Calculated properties

Formula & Symmetry & System & Functional & Volume per atom [Å^3/atom] & observed \\
\hline
ZrPt$_2$Se$_6$ & P-3m1 & -2% uniaxial strain along [1-100] & PBE+D3(BJ) & 21.3 & - \\
CdCl2-type NiCl$_2$ & R-3m & -2% biaxial strain in the (0001) plane & r2SCAN+rVV10 & 19.0 & unstrained NiCl2 (R-3m): volume = 20.31 Å³/atom (diffraction) \\